Computed values

r2SCAN+U predicts that Mn7 O48 Se8 Sr8 V1 (space group P312) has a shear modulus of elasticity of 58 GPa and a Young's modulus of 149 GPa.
r2SCAN gives Ge1 Mn1 (space group P63/mmc) an E_f of -0.1 eV atom⁻¹.
HSE06 gives Al1 Ca1 O6 Ti1 Y1 (space group P-1) a calculated band gap of 5.0 eV.
r2SCAN predicts that Ni9 Si1 (space group P-1) has a bulk elastic modulus of 222 GPa.
r2SCAN+U gives CuMg15O16 (space group I4/mmm) a density of 3.81 g/cc and a formation energy with respect to competing phases of 13 meV/atom.
a hybrid's calculation of manganese's light (HSE06 ΔSCF on r2SCAN+U's structure, scaled to measurement) predicts that Li4Mg5Zn16Se21Cl4 (space group I-4m2) (ion: Mn2+) has a Mn²⁺ photoluminescence (PL) energy of 2.04 eV.
r2SCAN gives the (112) face of C1 Ni6 Zn2 (space group P4/mmm) a vacuum work function of 5.1 eV.
HSE06 predicts that Ba8ZrTi7O24 (space group I4mm) has a calculated band gap with SOC of 3.34 eV.